Pt3Pd4NiSi8 (space group #6), at 3 gigapascals
functional: PET-OMAD-S (machine-learned potential)
volume: 14.1 Å³ per atom

Cr3Ge (space group Pm-3n)
functional: DFT (LDA)
density of states within about 0.2 eV of the Fermi level: 0.740 states/eV per atom

CdHgZnTe3 (space group #8)
functional: HSE06@PBE
computed smallest direct gap: 0.999 eV

theta-Al2O3 (space group #12)
functional: HSE06@PBE
computed smallest direct gap: 6.567 eV
observed: Al2O3 (corundum, R-3c): band gap 9.1 eV (300 K, normal-incidence specular reflectance)

ordered Hf0.5Ti1.5AlC (space group #156)
functional: DFT-r2SCAN
computed band gap: 0.00 eV

PbAl2TiO6 (space group #121), at 10 gigapascals
functional: GLLB-SC
computed band gap: 1.53 eV

ordered Mg0.5Zn0.5SiO3 (space group #15)
functional: DFT-PBEsol
volume: 10.9 Å³ per atom

ZnTlGaO4 (space group #160), under uniaxial strain of +1% in the [11-20] direction
functional: HSE03
computed band gap: 1.53 eV

galena (PbS)
functional: AM05
bulk modulus: 59 GPa
observed: bulk modulus 62.8 GPa (rocksalt (B1))

fcc Hf
functional: DFT-PBEsol
volume: 21.5 Å³ per atom
observed: Hf (P63/mmc): volume 22.38 Å³/atom (diffraction)

ordered Cd0.25Zn0.75O (space group #12)
functional: DFT (LDA)
density: 7.635 g/cm³
mean distance to the nearest neighbour: 2.098 Å
lattice constant a: 10.13 Å
lattice constant b: 3.036 Å
lattice constant c: 5.350 Å
β of the conventional cell: 99.92 °

SnO (space group Cmc21), at 2 GPa
functional: PBE+D3(BJ)
mean electron effective mass: 0.23 electron masses

B2 CoGa, under uniaxial strain of -0.8% in the [111] direction
functional: DFT-r2SCAN
volume: 11.6 Å³ per atom
observed: unstrained CoGa (Pm-3m): volume 11.98 Å³/atom (diffraction)

Al2AsBi (space group #115)
functional: DFT-PBE
shear modulus (Hill average): 26.68 GPa
Young's modulus (Hill average): 67.37 GPa
elastic constant C11: 87.01 GPa
elastic constant C12: 23.82 GPa
elastic constant C13: 32.86 GPa
elastic constant C33: 72.77 GPa

Ti2CoAuP2 (space group Pmn21)
functional: DFT-PBE
formation energy: -0.69 eV per atom

Ge2SbGaTe5 (space group P3m1)
functional: DFT (LDA)
formation energy: -0.11 eV per atom

ordered In0.25Ga0.75Se0.75S0.25 (space group #156), under uniaxial strain of +1.5% in the [1-100] direction
functional: vdW-DF2
energy relative to the unstrained cell: 1.149 meV/atom
uniaxial stress, positive in tension: 0.825 GPa

wurtzite CdS (space group P63mc), +4.5% shear strain between [0001] and [1-100]
functional: CHGNet 0.3.0 (machine-learned potential)
energy relative to the unstrained cell: 1.230 meV/atom
shear stress: 0.400 GPa

ZnSiN2 (space group P3m1), at 5 GPa
functional: DFT-r2SCAN
enthalpy relative to the R3m structure: 11.44 meV/atom

PdCu5 (space group #12), -0.8% isotropic strain within the (010) plane
functional: DFT-PBE
density of states within about 0.2 eV of the Fermi level: 0.304 states/eV per atom
energy relative to the unstrained cell: 1.181 meV/atom
mean in-plane stress, positive in tension: -1.830 GPa

LiAu2 (space group #164), +1.2% isotropic strain within the (0001) plane
functional: DFT-PBEsol
remark: doubtful
energy relative to the unstrained cell: 4.420 meV/atom

SrAl4O7 (space group #15), under uniaxial strain of -3.6% in the [100] direction
functional: rigid-ion Morse (force field)
energy relative to the unstrained cell: 6.019 meV/atom
uniaxial stress, positive in tension: -4.320 GPa

MnNi (space group #38), under uniaxial strain of +2% in the [010] direction
functional: DFT-PBEsol
largest spin moment on one atom: 2.052 μB
energy relative to the unstrained cell: 2.474 meV/atom

ordered Mg0.5Cd0.5PbO3 (space group #146)
functional: DFT-PBE
remark: doubtful: the gap is so narrow that the bands may be inverted
mean electron effective mass: 0.12 electron masses

VNbO4 (space group P-4m2)
functional: PET-OMat-S (machine-learned potential)
remark: without LO-TO splitting
highest zone-center phonon frequency: 652 cm⁻¹

AlBN2 (space group #156)
functional: HSE06@PBE
computed smallest direct gap: 6.508 eV

cubic SrVO3 (space group #221), -1% isotropic strain within the (110) plane
functional: PET-OMat-S (machine-learned potential)
energy relative to the unstrained cell: 2.265 meV/atom
mean in-plane stress, positive in tension: -3.091 GPa

TaNbN2 (space group P-6)
functional: DFT-PBE
lattice constant a: 5.236 Å
lattice constant c: 5.830 Å
density: 10.86 g/cm³
mean distance to the nearest neighbour: 2.096 Å
shortest distance from Ta to its first shell of neighbours: 2.165 Å
longest distance from Ta to its first shell of neighbours: 2.173 Å

Si5Ge4Sn (space group R3m), +1.6% biaxial strain in the (0001) plane
functional: DFT-PBE
strain normal to the (0001) plane: -0.586 %

Ca3P2O8 (space group R-3m)
functional: DFT-PBEsol
volume: 11.3 Å³ per atom
observed: volume 11.42 Å³/atom (diffraction)

Cs4Au6S5 (space group P31m), +3% biaxial strain in the (0001) plane
functional: PET-MAD-S 1.6+D3(BJ) (machine-learned potential)
volume: 32.2 Å³ per atom
observed: unstrained Cs4Au6S5 (P31m): volume 32.04 Å³/atom (diffraction)

tetragonal WO3 (space group #129), -3% (001) biaxial strain, out-of-plane dimension fixed
functional: HSE06@PBE
computed band gap: 2.25 eV
observed: unstrained WO3 (P21/c): band gap 2.75 eV (crystalline)